Calculated properties

GaAl2N2As [P3m1] was studied in PBEsol (remark: without LO-TO splitting), where its top zone-centre optical mode equals 622 1/cm. WFe2Al [I4/mmm] was studied in PET-OMat-S (machine-learned potential) (remark: doubtful), where its Debye temperature from elastic wave velocities equals 312.9 K. Within MACE-MPA-0 (machine-learned potential), GeAl2HfO6 [P4/mmm] is found to have a shear modulus (VRH average) of 104.2 GPa, an aggregate Young's modulus Y (VRH) of 268.1 GPa, an elastic tensor component C11 of 330.8 GPa, an elastic tensor component C12 of 158.2 GPa, an elastic tensor component C13 of 132.4 GPa and an elastic tensor component C33 of 379.0 GPa. Within PBE, RbLaBi [I4/mmm] is found to have a formation enthalpy of -0.55 eV atom⁻¹. HgSn2ZnO4 [P4mm] was studied in rev-vdW-DF2, where its calculated density equals 6.889 g/cm3, its nearest-neighbor distance averaged over all atoms equals 2.160 Å, its a-axis lattice constant equals 3.922 Å, its c-axis lattice parameter equals 8.890 Å and its ⟨dNN⟩ (Hg site, 4-fold coordination) equals 2.298 Å. Mg2Bi [I4/mmm] was studied in PBE, where its mean atomic volume equals 25.9 Å3/atom. In experiments on PbS (Fm-3m), the band gap is 0.41 eV (cubic, 298 K). Within rev-vdW-DF2, galena (PbS) [Fm-3m] is found to have a calculated energy band gap of 0.39 eV. Within PBE, BaAl2HfO6 [R32] (external pressure of 12 GPa) is found to have a mean atomic volume of 10.5 Å3/atom. Experiment gives CdO (Fm-3m) a volume of 12.94 Å³/atom (diffraction). Within PBEsol, monteponite (cadmium oxide) is found to have a mean atomic volume of 13.0 Å3/atom. Within MACE-MPA-0 (machine-learned potential), Co3Ni3P2As4 [Cm] is found to have a mean atomic volume of 13.4 Å3/atom. Mo4N3 [I4/mmm] was studied in LDA, where its formation enthalpy equals -0.56 eV atom⁻¹. Within r2SCAN+rVV10, Sr2TaSnO6 [C2/m] (remark: doubtful: it includes the strain energy of another functional's geometry) is found to have a formation enthalpy of -2.88 eV atom⁻¹.